First-principles data

Within r²SCAN+rVV10, La4B4Br5 (C2/m) is found to have a volume per atom of 25.5 Å³ per atom. When La4B4Br5 (C2/m) is measured, the volume is 25.61 Å³/atom (diffraction).
Within r2SCAN, Ta₅Nb (Cmmm) is found to have a ΔEf of 0.00 eV atom⁻¹.
Sr₃Pd₂As₃ (Cmcm) was studied in r²SCAN+rVV10, where its lightness (L*) equals 70, its CIELAB a* equals -2, its b* (CIELAB color) equals 3 and its CIELAB chroma C* equals 3.
Within r2SCAN, CuAu₆Ga (I4/mmm) is found to have a computed band gap including spin-orbit coupling of 0.00 eV.